DFT results

Calculations on a (10-10) slab of ZnO (thickness ≈ 14 Å) with DFT (PBE) yield an ionization potential of 5.8 eV.
With HSE06@PBE, we obtain for the (110) surface plane of GaAgTe2 [I-42d] (4.4-Å-thick slab) an ionization potential of 6.0 eV.
Calculations on the (11-20) surface plane of ordered AlAs0.5Sb0.5 [P3m1] (6.3-Å-thick slab) with PBE0@PBE yield an ionization potential of 5.8 eV.
With DFT (LDA), we obtain for a 2D slab of tetradymite-type Sb2SeTe2 (1L nanosheet) an ionization potential of 5.1 eV.
Calculations on a 2D slab of WSe2 with DFT (PBEsol) yield an ionization potential of 5.1 eV.
With DFT (PBEsol), we obtain for the (001) surface plane of rutile CrO2 (5.8-Å-thick slab) an ionization potential of 6.1 eV.
Calculations on the (11-20) surface plane of wurtzite InN [P63mc] (3.6-Å-thick slab) with DFT (PBE) yield an ionization potential of 5.5 eV.
With SCAN, we obtain for the (010) surface plane of Sr3As4 [Fdd2] (8.9-Å-thick slab) an ionization potential of 3.4 eV.
Calculations on the (10-10) surface plane of Pb2SnSeTe2 [P-3m1] (15.4-Å-thick slab) with hybrid DFT (HSE06) yield an ionization potential of 4.6 eV.
Calculations on the (11-20) surface plane of ordered Mg0.5Zn0.5O [P3m1] (6.5-Å-thick slab) with DFT (PBEsol) yield an ionization potential of 5.7 eV.
Calculations on a 2D slab of tetradymite Bi2Te2S (thickness of 2 layers) with optB88-vdW yield an ionization potential of 5.5 eV.
Calculations on the (10-10) surface plane of ordered Si0.5Ge0.5 [R-3m] (H-terminated 4.6 Å slab) with DFT (PBE) yield an ionization potential of 5.1 eV.
Calculations on the (010) surface plane of lautite (CuAsS) [Pnma] (5.6-Å-thick slab) with rSCAN yield an ionization potential of 5.1 eV.
Calculations on a 2D slab of SnTiHf2S8 [Pm] (thickness of 2 layers) with DFT (LDA) (remark: doubtful) yield an ionization potential of 6.5 eV.
With HSE06@PBE, we obtain for the (010) surface plane of BaNCSCl [P21/m] (6.9-Å-thick slab) an ionization potential of 6.1 eV.
Calculations on the (10-10) surface of CdZn2Se3 [P63mc] (3.5 Å film) with DFT (r2SCAN) yield an ionization potential of 5.8 eV.
With DFT (PBEsol), we obtain for the (001) surface of SnGeO4 [P21/c] (9.8 Å film) an ionization potential of 7.6 eV.
Calculations on the (111) surface plane of PbF2 [Fm-3m] (13.8-Å-thick slab) with HSE06@PBE yield an ionization potential of 7.9 eV.
Calculations on the (110) surface of anatase-type ZrO2 [I41/amd] (4.2 Å film) with DFT (PBEsol) yield an ionization potential of 5.3 eV.
With DFT (LDA), we obtain for the (11-20) surface plane of LiBC [P63/mmc] (6.9-Å-thick slab) an ionization potential of 4.7 eV.
With DFT (r2SCAN), we obtain for the (11-20) surface plane of ZnK4P2 [R-3m] (11.2-Å-thick slab) an ionization potential of 2.7 eV.
With DFT (LDA), we obtain for the (110) surface plane of diamond cubic Si [Fd-3m] (H-terminated 13.6 Å slab) an ionization potential of 4.6 eV.
With MS2, we obtain for the (110) surface plane of antifluorite Na2Se (9.7-Å-thick slab) an ionization potential of 4.7 eV.
Calculations on the (110) surface plane of zinc-blende AlSb (6.5-Å-thick slab) with hybrid DFT (HSE06) yield an ionization potential of 5.3 eV. In the lab, the (110) surface of AlSb (F-43m) shows an ionisation energy of 5.22 eV ((110) face).